DFT results

Q: What does r²SCAN give for TiCrSiC3 (No. 156) (using the WTiSiC3 cell parameters)?
A: The magnetic moment per atom is 0.33 μB/atom.

Q: What does PBEsol give for TaLi3S3Te (No. 160) (remark: doubtful)?
A: The electron effective mass m* is 1.71 m_e.

Q: What does vdW-DF2 give for BiAgSiSe4 (No. 5) (ordered C2 structure) (remark: doubtful: it includes the strain energy of another functional's geometry)?
A: The ΔE relative to the I-4 configuration is 50.27 meV/atom.

Q: What does r²SCAN give for ZnHgSeTe (No. 9)?
A: The direction-averaged hole mass mh (harmonic mean) is 0.102 m_e.

Q: What does r²SCAN+D4+SOC give for C14H9I (No. 62) (at 3 GPa)?
A: The V/N is 9.7 A^3/atom.
In the lab, C14H9I (Pnma) at ambient pressure shows a volume of 11.48 Å³/atom (293 K, diffraction).

Task: estimate the PET-OMat-S (machine-learned potential) result for CuCoRu2Nb4 (No. 38) (remark: without LO-TO splitting).
Answer: highest phonon wavenumber at q = 0 (without LO–TO splitting) 258 1/cm

Task: estimate the AM05 result for WY2 (No. 139) (at 4 GPa) (remark: doubtful: it relaxed to a cell whose proportions differ from the given one's by over 8%).
Answer: V/N 23.5 A^3/atom

Q: What does r²SCAN give for Au3Pt4Si (P4/mmm) (at 9 GPa)?
A: The crystallographic density Dx is 19.15 g/cm^3, the average nearest-neighbor distance is 2.681 Å and the first-shell ⟨d⟩ at the Pt site is 2.791 Å.

Q: What does SCAN give for AgCaAsS4 (No. 82) (I-4 chemical order, 78% hetero-pairs) (remark: doubtful: it includes the strain energy of another functional's geometry)?
A: The ΔE relative to the I-4 ordered structure (100% unlike pairs) is -20.12 meV/atom.

Q: What does PBEsol give for IrRbAsO6 (No. 149) (remark: doubtful)?
A: The V/N is 15.6 A^3/atom.

Task: estimate the MACE-MPA-0 (machine-learned potential) result for AlCuLuBaO5 (No. 99).
Answer: Voigt–Reuss–Hill shear modulus 61.92 GPa, modulus of elasticity (Hill average) 155.8 GPa, stiffness matrix element C11 260.1 GPa, stiffness matrix element C12 143.3 GPa, stiffness matrix element C13 51.90 GPa and stiffness matrix element C33 103.0 GPa

Q: What does GFN1-xTB (tight binding) give for Si2CN4 (Aea2) (+0.5% uniaxial strain along [010])?
A: The energy difference ΔE with respect to the unstrained lattice is 0.254 meV/atom and the uniaxial stress (tension positive) is 1.137 GPa.

Task: estimate the r²SCAN result for NbTaGe (No. 189).
Answer: formation enthalpy -0.33 eV/atom

Q: What does r²SCAN give for BaPO3 (No. 225)?
A: The formation enthalpy is -2.10 eV/atom.

Task: estimate the HSE06+D3 result for fcc Ar (Fm-3m) (at 1.5 GPa).
Answer: calculated energy band gap 10.52 eV
Measurements on Ar (solid, Fm-3m) at ambient pressure find a band gap of 14.16 eV.

Task: estimate the r²SCAN result for HoAgRb2F6 (No. 123) (remark: doubtful: it includes the strain energy of another functional's geometry).
Answer: formation enthalpy -3.15 eV/atom